At the PBEsol level, AcMg₂Si₂ (P4/mmm, tetragonal) shows a volume of 22 Å³ per atom.

According to r²SCAN, zinc blende CdS (F-43m, cubic) has a net magnetic moment of 0.0 μB per atom.

According to r²SCAN, AgAl₂F₁₂LiNa₄ (R3, rhombohedral) (remark: without LO-TO splitting) has a highest zone-center phonon frequency of 669 cm⁻¹.

According to HSE06, Cs₃O₈P₂Sc (P-3m1, trigonal) has a calculated band gap of 6.1 eV.

According to r²SCAN+rVV10, the (010) MgMnS₂ surface (Pmn2₁, orthorhombic) has a surface energy of 1.1 J/m².

At the r²SCAN level, CaHSiZn (P4/nmm, tetragonal) shows a density of 3.53 g/cm³, an energy above competing phases of 108 meV/atom, a cohesive energy of 3.00 eV/atom and a states at Fermi level of 0.27 per eV per atom.

At the r²SCAN level, Ti6NbN7 (R-3) shows a volume of 10 Å³ per atom.

At the r²SCAN level, IrP₂ (Pbca, orthorhombic) shows a formation energy of -0.8 eV per atom.

According to r²SCAN+rVV10, ordered CdSn₀.₂₅Ge₀.₅Si₀.₂₅As₂ (P-4, tetragonal) has a volume of 25 Å³ per atom.

According to r²SCAN, PbBe15O16 (P3) has a bulk modulus of 173 GPa.

At the AMSET, without screening, in r²SCAN with spin-orbit coupling level, BiCu₃La₃Sb₃ (R3c, rhombohedral) (temperature: 900, carriers: holes, doping: 19) shows a mobility of holes at 900 K by AMSET of 31 cm²/(V s), a Seebeck coefficient with 10¹⁹ holes per cm³ at 900 K by AMSET of -63 μV/K and a peak power factor with holes at 900 K by AMSET of 51.5 μW/(cm K²).

According to isotropic Eliashberg theory in r²SCAN, Mg₆ZnZr₂ (I4/mmm, tetragonal) (spin-orbit: if heavy) has a superconducting temperature by isotropic Eliashberg theory of 1.3 K.

At the r²SCAN level, Nb₃MoC₃H (P4/mmm, tetragonal) shows a net magnetic moment of 0.0 μB per atom.

At the Boltzmann equation in PET-OMat, on a structure that the potential relaxed and DFT didn't level, Mg₄O₅V (I4/mmm, tetragonal) (temperature: 300) shows a share of the lattice thermal conductivity that is tunnelling between modes at 300 K by the Boltzmann equation in a learned potential of 2.72 %, a share of the heat-carrying phonons' scattering that is by four-phonon collisions at 300 K by the Boltzmann equation in a learned potential of 9.7 %, a free path beyond which half of the heat is carried at 300 K by the Boltzmann equation in a learned potential of 28.4 nm, a lattice thermal conductivity along a at 300 K by the Boltzmann equation in a learned potential of 24.15 W/(m K), a lattice thermal conductivity along b at 300 K by the Boltzmann equation in a learned potential of 24.15 W/(m K) and a lattice thermal conductivity along c at 300 K by the Boltzmann equation in a learned potential of 19.22 W/(m K).

At the PBEsol level, CsZnScS3 (Cmcm) shows a volume of 24 Å³ per atom.

At the r²SCAN level, Er₂MoO₆ (P2/c, monoclinic) shows a formation energy of -3.2 eV per atom.

In the lab, O3Ti2 (R-3c) shows a bulk modulus of 206 GPa (powder, synchrotron X-ray diffraction in a diamond anvil cell). According to a learned potential, Reuss's bound at 300 K, on a structure that the potential relaxed and DFT didn't, O₃Ti₂ (R-3c, rhombohedral) has a Reuss bulk modulus at 300 K by a learned potential of 211.8 GPa.

According to PBEsol, CLu₂Sn (R-3m, rhombohedral) has a density of 10.00 g/cm³, an energy above competing phases of 7 meV/atom and a states at Fermi level of 0.34 per eV per atom.

According to r²SCAN, B₄MgN₃Sc₄ (P-3m1, trigonal) has a net magnetic moment of 0.0 μB per atom.

At the r²SCAN level, FeNiO₃ (R-3, rhombohedral) shows a shear modulus of 71 GPa and a Young's modulus of 192 GPa.

According to r²SCAN, the (103) surface of Pd7Au2O10 (P-1) has a surface energy of 1.0 J/m².

As measured, O2Ti (Pnma) has a volume of 11.43 Å³/atom (diffraction). According to r²SCAN, ramsdellite O₂Ti has a volume of 11 Å³ per atom.

According to r²SCAN+rVV10, Hf3Mo4S14 (P312) has a net magnetic moment of 0.0 μB per atom.

At the HSE06 level, CdLi₂SiTe₄ (I-4, tetragonal) shows a calculated band gap of 2.5 eV.